Simulation summary

Task: estimate the r2SCAN meta-GGA result for La3Te4 (space group I-43d).
Answer: volume per atom 32.8 Å³ per atom
When La3Te4 (I-43d) is measured, the volume is 31.79 Å³/atom (diffraction).

Q: What does r2SCAN meta-GGA give for Ti2Na2As2O (space group I4/mmm, No. 139)?
A: The volume per atom is 18.0 Å³ per atom.

Task: estimate the DFT-LDA result for cubic antiperovskite Ni3MgC.
Answer: E_f -0.19 eV atom⁻¹

Q: What does r2SCAN+D4 give for rocksalt BaO?
A: The lattice parameter a is 5.531 Å.
In experiments on it, a = 5.539 Å (NaCl type, 298 K).

Task: estimate the rVV10 result for V2AlC MAX phase (space group P63/mmc).
Answer: E_f -0.46 eV atom⁻¹
Experiment gives V2AlC (P63/mmc) a formation enthalpy of -0.488 eV per atom (give or take 0.037, at 298 K, from a reaction's equilibrium temperature).

Q: What does revPBE give for tetragonal WB?
A: The lattice parameter a is 3.153 Å and the c-axis lattice parameter is 17.029 Å.
In experiments on it, a = 3.11, c = 16.92 Å (tetragonal).

Task: estimate the AM05 result for corundum-type Mg4Ta2O9 (space group P-3c1) (remark: without LO-TO splitting).
Answer: maximum zone-center phonon frequency (no LO-TO splitting) 804 1/cm
Measurements on Mg4Ta2O9 (P-3c1) find a highest zone-centre phonon of 823 cm⁻¹ (powder, 84 K, Raman scattering).

Task: estimate the B3LYP result for Rb4GeP4Se12 (space group Pca2_1, No. 29) (remark: it relaxed far from the starting structure).
Answer: calculated bandgap 2.75 eV
In experiments on Rb4GeP4Se12 (orthorhombic), the band gap is 2.0 eV.

Q: What does revTPSS give for lawrencite (FeCl2) (space group R-3m, No. 166) (remark: it relaxed far from the starting structure)?
A: The E_f is -0.72 eV atom⁻¹.
Experiment gives it a formation enthalpy of -341.8 kJ/mol, or -1.181 eV/atom (lawrencite, 298 K).

Task: estimate the HSE06+D3 result for ZnBi2B2O7 (space group Pba2, No. 32).
Answer: elastic constant C33 192 GPa, elastic constant C44 62.9 GPa and elastic constant C66 50.9 GPa

Q: What does PBE+D3 give for Al4W (space group Cm, No. 8)?
A: The magnetization M is 0.00 Bohr magnetons per atom.

Task: estimate the r2SCAN+D4 result for InHf2C MAX phase.
Answer: E_f -0.83 eV atom⁻¹

Q: What does GGA-PBEsol give for L21 GaHfNi2?
A: The E_f is -0.58 eV atom⁻¹.

Task: estimate the r2SCAN0 result for K2CdC4N4 (space group Fd-3m, No. 227).
Answer: E_f -0.12 eV atom⁻¹

Q: What does DD-r2SCANH with spin-orbit coupling give for hexagonal GaN (structure relaxed at the r²SCAN level)?
A: The calculated minimum direct band gap is 3.68 eV.
When it is measured, the band gap is 3.4 eV (bulk).

Task: estimate the AM05 result for NdTe2 (space group P4/nmm, No. 129).
Answer: volume per atom 29.7 Å³ per atom
In the lab, it shows a volume of 29.30 Å³/atom (diffraction).